Computed values

hexagonal GaInO$_3$ (P6$_3$/mmc, no. 194) by SOGGA => volume per atom 12 Å^3/atom [observed: volume 11.42 Å³/atom (diffraction)]